We ran PBE on a film with its surfaces parallel to the (111) planes of Au (about 12 Å thick, with platinum in place of the outermost gold) (remark: doubtful) and found that its electronic density of states near the Fermi level (within about 0.2 eV) is 0.544 states/eV per atom. When the (110) surface of LaIrP (I41md) (5.8 Å film) is calculated with PET-OMat-S (machine-learned potential), the surface energy σ is 1.03 J/m2. When the (11$\bar{2}$0) surface plane of TaMoC$_2$ (P$\bar{6}$m2, No. 187) (4.4-Å-thick slab) is calculated with r2SCAN, the surface energy σ is 3.16 J/m2. When the (10$\bar{1}$0) surface plane of TiS (P6$_3$/mmc, No. 194) (8.5-Å-thick slab) is calculated with r2SCAN, the surface energy σ is 1.19 J/m2. We ran PBEsol on the (110) surface plane of Co$_2$CdSi (P4/mmm, No. 123) (7.9-Å-thick slab) and found that its WF is 4.61 eV. We ran PET-OMat-S (machine-learned potential) on SnGe$_3$Si$_8$ (P1, No. 1) and found that its incompressibility is 74 GPa. When an As-for-S substitution (As$_\text{S}$) in a sheet of GaS (doped with 5.56% arsenic, biaxially strained in-plane by +1.2%) is calculated with HSE03 (remark: doubtful), the CBM depth below vacuum is 5.61 eV. When Co$_3$Pt$_3$Ni$_2$ (R3m, No. 160) is calculated with EAM (force field), the elastic stiffness coefficient c$_{44}$ is 60.04 GPa. We ran LDA on the (100) surface plane of ThPt$_2$Si$_2$ (P4/nmm, No. 129) (8.5-Å-thick slab) and found that its WF is 4.29 eV. When the (010) surface of HfTiO4 (P21/m) (3.6 Å film) is calculated with WC, the calculated electronic band gap is 3.71 eV. Measurements on HfTiO4 (orthorhombic, Pbcn) find an optical gap of 3.42 eV (film, annealed, indirect allowed transition, XPS Hf:Ti 0.38:0.62, optical absorption). We ran HSE06 on MgSiN2 (R3m) and found that its calculated electronic band gap is 2.72 eV. When MgSiN2 (wurtzite-type superstructure, orthorhombic, Pna21) is measured, the band gap is 5.6 eV (powder, X-ray absorption and emission spectroscopy). When K$_2$S$_3$ (Cmc2$_1$, No. 36) is calculated with PBE+D4, the calculated electronic band gap is 1.28 eV.